Computed values

TaWS₃Te (P3m1) by r²SCAN+rVV10 (remark: doubtful) => DOS near EF (about ±0.4 eV) 0.367 states/eV per atom
(101)-oriented C16 Zr₂Ni surface (I4/mcm), 8.0 Å film by r2SCAN meta-GGA => surface energy per unit area 1.86 J/m^2
beta-HgS (F-43m) by Stillinger-Weber (force field) => shear modulus (VRH average) 24.21 GPa, Young's modulus (Voigt–Reuss–Hill average) 64.98 GPa, elastic tensor component C11 92.76 GPa, elastic tensor component C12 56.49 GPa, elastic tensor component C44 29.37 GPa, νH 0.342; vs lab value: C11 81.3 GPa (cubic), C12 62.2 GPa (cubic), C44 26.4 GPa (cubic)
Ag (Fm-3m), (111) surface, 4.8 Å film by DFT (PBEsol) => DOS near EF (about ±0.2 eV) 0.305 states/eV per atom
Mg2Sc (P63/mmc), (10-10) surface, 11.1 Å film by AM05 => work function 2.82 eV
(010)-oriented Ta₂W₂Mo surface (Cm), 9.0 Å film by EAM (force field) => surface energy per unit area 2.28 J/m^2
ordered MgSn₀.₅Ge₀.₅O₃ (R3), Sn-site Sb (SbSn), 1 in 4 by DFT (PBE) => total spin moment per cell 0.926 μ_B, maximum spin magnetic moment on a single atom 0.130 μ_B
MoSeTe (P6₃mc) by optB86b-vdW (remark: doubtful: it includes the strain energy of another functional's geometry) => formation energy from the elements -0.44 eV/atom
Mg₂ZnCl₆, two-dimensional crystal by r2SCAN meta-GGA => electron affinity 2.71 eV
NbP (I41md), (100) surface, 10.0 Å film by HSE06 hybrid DFT (remark: doubtful: the step to a band edge, which was taken from another method's bands, may not hold here) => calculated bandgap energy 0.18 eV; vs lab value: bulk NbP (non-centrosymmetric tetragonal, I41md): band gap 0 eV (metallic, no gap)
Ga₃NAs₂ (P3m1) by DFT (PBE) => DOS near EF (about ±0.2 eV) 0.105 states/eV per atom
pyrite-type PdSe₂, Se-site S (SSe), 1 in 16 by r2SCAN meta-GGA => DOS near EF (about ±0.4 eV) 0.554 states/eV per atom
Ti₂CTe₂ (I4/mmm), Te-site As (AsTe), 1 in 10 by rVV10 => substitutional energy 0.43 eV
(100)-oriented AgAuSn surface (I4mm), 7.3 Å film by revPBE (remark: doubtful) => DOS near EF (about ±0.2 eV) 0.352 states/eV per atom
ordered YSc₀.₅Ga₀.₅N₂ (R3m), neutral Y vacancy (VY) (site 1 of 2), 32-atom cell by r²SCAN+D3(BJ) (remark: doubtful: the moment doesn't fit the electron count, so bands are partly filled on this k-mesh) => total spin moment per cell 2.462 μ_B, maximum spin magnetic moment on a single atom 0.271 μ_B
Ir4Cd (R-3m), (10-11) surface, 7.1 Å film by PET-OMAD-S (machine-learned potential) => surface energy per unit area 2.32 J/m^2
ordered Sn₂.₅Ge₀.₅C₂ (R3m) by r2SCAN meta-GGA => cell parameter a 3.686 Å, c-axis length 46.39 Å, mass density 6.520 g/cm³, ⟨dNN⟩ 2.231 Å, minimum distance between any two atoms 2.191 Å
ordered Ga₀.₈Al₀.₂P₀.₆Sb₀.₄ (Cm) by DFT (PBE) => atomic volume 24.1 Å³/atom
Ti₄CN₃ (Pm-3m), neutral Ti vacancy (VTi) (next to 2 C and 4 N), 32-atom cell by DFT (PBEsol) => mean radial displacement of the defect's first coordination shell (positive outward) 0.044 Å, maximum atomic displacement in the host lattice 0.071 Å
BN (Fmm2), sheet, 4 layers by DFT-LDA => calculated bandgap energy 3.51 eV; vs lab value: BN (hexagonal, trilayer, P63/mmc): band gap 6.2 eV (few layers, doped, 3 layers, 4.7 K, scanning tunnelling spectroscopy)
MoGeSi (I4mm), (110) surface, 11.5 Å film by DFT (PBEsol) => surface energy per unit area 2.19 J/m^2
CoNiCdGe (P4mm) by MACE-MPA-0 (machine-learned potential) => formation energy from the elements -0.07 eV/atom
(11-20)-oriented Ge₄Si₃C surface (R3m), 3.7 Å film by r2SCAN meta-GGA => ⟨dNN⟩ 2.157 Å, height difference between the highest and lowest nuclei in the film 2.744 Å, minimum distance between any two atoms 1.817 Å
TiSnS2Te2 (P3m1), P substituting for S (next to 3 Sn), 1 in 8 by PET-MAD-S 1.6 (machine-learned potential) (remark: doubtful: it includes the strain energy of another functional's geometry) => substitutional energy 1.24 eV